1. Co4 Hf1 Ir1 (F$\bar{4}$3m, No. 216): SevenNet-l3i5 (machine-learned potential) polycrystalline P-wave velocity 4.694 km s⁻¹, S-wave velocity of the polycrystalline material 2.412 km s⁻¹, Debye temperature derived from elastic moduli 342.3 K
2. Cu2 Ga1 In1 O16 W4 (C2, No. 5): PBEsol polycrystalline P-wave velocity 5.215 km s⁻¹, S-wave velocity of the polycrystalline material 2.595 km s⁻¹, Debye temperature derived from elastic moduli 388.8 K
3. Al2 Ga1 In1 Sb4 (Pmm2, No. 25): PBEsol polycrystalline P-wave velocity 4.173 km s⁻¹, S-wave velocity of the polycrystalline material 2.338 km s⁻¹, Debye temperature derived from elastic moduli 248.6 K
4. MnIrTe (F-43m): MACE-MPA-0 (machine-learned potential) polycrystalline P-wave velocity 3.954 km s⁻¹, S-wave velocity of the polycrystalline material 1.762 km s⁻¹, Debye temperature derived from elastic moduli 220.9 K
5. half-Heusler HfRhBi: PET-OMAD-S (machine-learned potential) polycrystalline P-wave velocity 4.007 km s⁻¹, S-wave velocity of the polycrystalline material 2.048 km s⁻¹, Debye temperature derived from elastic moduli 246.9 K
6. Ca2ThTeS3 (Amm2): PBEsol polycrystalline P-wave velocity 3.921 km s⁻¹, S-wave velocity of the polycrystalline material 2.248 km s⁻¹, Debye temperature derived from elastic moduli 245.4 K
7. Ti4RuIrSi4 (C2/m): PBEsol polycrystalline P-wave velocity 6.816 km s⁻¹, S-wave velocity of the polycrystalline material 3.776 km s⁻¹, Debye temperature derived from elastic moduli 513.5 K
8. YPdAs (F-43m): PET-MAD-S 1.6+D3(BJ) (machine-learned potential) polycrystalline P-wave velocity 4.774 km s⁻¹, S-wave velocity of the polycrystalline material 2.314 km s⁻¹, Debye temperature derived from elastic moduli 280.5 K
9. Cu1 Mg1 Ru1 Si1 (F$\bar{4}$3m, No. 216): SevenNet-0 (machine-learned potential) polycrystalline P-wave velocity 5.513 km s⁻¹, S-wave velocity of the polycrystalline material 1.928 km s⁻¹, Debye temperature derived from elastic moduli 276.2 K
10. Al2 Co1 (Fm$\bar{3}$m, No. 225): MACE-MPA-0 (machine-learned potential) polycrystalline P-wave velocity 6.354 km s⁻¹, S-wave velocity of the polycrystalline material 3.296 km s⁻¹, Debye temperature derived from elastic moduli 447.1 K
11. Ag1 Al4 Cu3 Ta4 (P2/m, No. 10): PBEsol polycrystalline P-wave velocity 5.502 km s⁻¹, S-wave velocity of the polycrystalline material 3.176 km s⁻¹, Debye temperature derived from elastic moduli 429.3 K
12. Cl4 In1 Mg1 Tl1 (Cm, No. 8): PBEsol polycrystalline P-wave velocity 2.491 km s⁻¹, S-wave velocity of the polycrystalline material 1.451 km s⁻¹, Debye temperature derived from elastic moduli 162.0 K
13. Ag1 Sn1 Ti1 (F$\bar{4}$3m, No. 216): PBEsol (remark: not the ground state) polycrystalline P-wave velocity 4.302 km s⁻¹, S-wave velocity of the polycrystalline material 1.934 km s⁻¹, Debye temperature derived from elastic moduli 236.8 K
14. Cd1 Mg1 Se2 Te1 Zn1 (Cm, No. 8): PBEsol polycrystalline P-wave velocity 3.797 km s⁻¹, S-wave velocity of the polycrystalline material 1.853 km s⁻¹, Debye temperature derived from elastic moduli 205.4 K
15. Cd2Y (Fd-3m): MACE-MPA-0 (machine-learned potential) polycrystalline P-wave velocity 3.279 km s⁻¹, S-wave velocity of the polycrystalline material 1.913 km s⁻¹, Debye temperature derived from elastic moduli 216.2 K
16. Au1 In1 Mg1 (F$\bar{4}$3m, No. 216): SevenNet-l3i5 (machine-learned potential) polycrystalline P-wave velocity 3.082 km s⁻¹, S-wave velocity of the polycrystalline material 1.242 km s⁻¹, Debye temperature derived from elastic moduli 146.7 K
17. strontiofluorite (strontium difluoride), started as Pnma: r2SCAN polycrystalline P-wave velocity 5.364 km s⁻¹, S-wave velocity of the polycrystalline material 2.890 km s⁻¹, Debye temperature derived from elastic moduli 379.4 K; vs measured: longitudinal speed of sound = 5.228 km/s (260 K, Hill average of single-crystal elastic constants), transverse speed of sound = 2.857 km/s (fluorite, 298 K, Hill average of single-crystal constants, ultrasonic pulse), Debye temperature = 380 K (from elastic constants, ultrasonic elastic constants at low temperature)
18. Mo4 Sc1 Ti1 (F$\bar{4}$3m, No. 216): PET-MAD-S 1.6 (machine-learned potential) polycrystalline P-wave velocity 5.920 km s⁻¹, S-wave velocity of the polycrystalline material 3.149 km s⁻¹, Debye temperature derived from elastic moduli 404.0 K
19. Ir4 La4 Ni1 Pd1 (C2/m, No. 12): PBEsol polycrystalline P-wave velocity 3.694 km s⁻¹, S-wave velocity of the polycrystalline material 1.502 km s⁻¹, Debye temperature derived from elastic moduli 184.2 K
20. Ge1 Mg2 Sb4 Si1 (I$\bar{4}$, No. 82): LDA polycrystalline P-wave velocity 4.080 km s⁻¹, S-wave velocity of the polycrystalline material 2.084 km s⁻¹, Debye temperature derived from elastic moduli 223.4 K
21. In1 Rh2 Y2 (Immm, No. 71): PBEsol polycrystalline P-wave velocity 4.460 km s⁻¹, S-wave velocity of the polycrystalline material 2.100 km s⁻¹, Debye temperature derived from elastic moduli 256.3 K
22. ScHf3Ti2 (Amm2): HSE03 polycrystalline P-wave velocity 4.559 km s⁻¹, S-wave velocity of the polycrystalline material 2.655 km s⁻¹, Debye temperature derived from elastic moduli 317.4 K
23. Ag3 Ba2 Cu1 O4 (C2/m, No. 12): PBEsol polycrystalline P-wave velocity 3.743 km s⁻¹, S-wave velocity of the polycrystalline material 1.736 km s⁻¹, Debye temperature derived from elastic moduli 224.2 K
24. Ga2 Ir1 Ru1 (P4/mmm, No. 123): r2SCAN polycrystalline P-wave velocity 5.435 km s⁻¹, S-wave velocity of the polycrystalline material 2.910 km s⁻¹, Debye temperature derived from elastic moduli 405.0 K
25. Ag1 Al1 Se1 Te1 (I2$_{1}$2$_{1}$2$_{1}$, No. 24): PBEsol polycrystalline P-wave velocity 3.816 km s⁻¹, S-wave velocity of the polycrystalline material 1.807 km s⁻¹, Debye temperature derived from elastic moduli 202.1 K
26. Pd1 Pt1 Sc1 Y1 (F$\bar{4}$3m, No. 216): MACE-MPA-0 (machine-learned potential) polycrystalline P-wave velocity 3.825 km s⁻¹, S-wave velocity of the polycrystalline material 1.549 km s⁻¹, Debye temperature derived from elastic moduli 192.9 K
27. F1 N1 Si1 Sn1 Sr6 (F$\bar{4}$3m, No. 216): SevenNet-0+D3(BJ) (machine-learned potential) polycrystalline P-wave velocity 3.704 km s⁻¹, S-wave velocity of the polycrystalline material 2.058 km s⁻¹, Debye temperature derived from elastic moduli 227.0 K
28. O3 Pt4 S1 (I$\bar{4}$2m, No. 121): PBEsol polycrystalline P-wave velocity 4.301 km s⁻¹, S-wave velocity of the polycrystalline material 1.692 km s⁻¹, Debye temperature derived from elastic moduli 237.1 K
29. Co1 Fe2 Sn1 (F$\bar{4}$3m, No. 216): PET-OMat-S (machine-learned potential) polycrystalline P-wave velocity 5.068 km s⁻¹, S-wave velocity of the polycrystalline material 2.722 km s⁻¹, Debye temperature derived from elastic moduli 381.9 K
30. Ge3 Mo1 Si1 W1 (Cm, No. 8): PBEsol polycrystalline P-wave velocity 6.349 km s⁻¹, S-wave velocity of the polycrystalline material 3.962 km s⁻¹, Debye temperature derived from elastic moduli 533.3 K
31. Co1 Hf1 Rh2 (P4/mmm, No. 123): PBEsol polycrystalline P-wave velocity 5.356 km s⁻¹, S-wave velocity of the polycrystalline material 2.926 km s⁻¹, Debye temperature derived from elastic moduli 403.1 K
32. C4 Mo7 Nb1 (P3m1, No. 156): PBEsol polycrystalline P-wave velocity 7.349 km s⁻¹, S-wave velocity of the polycrystalline material 4.133 km s⁻¹, Debye temperature derived from elastic moduli 591.1 K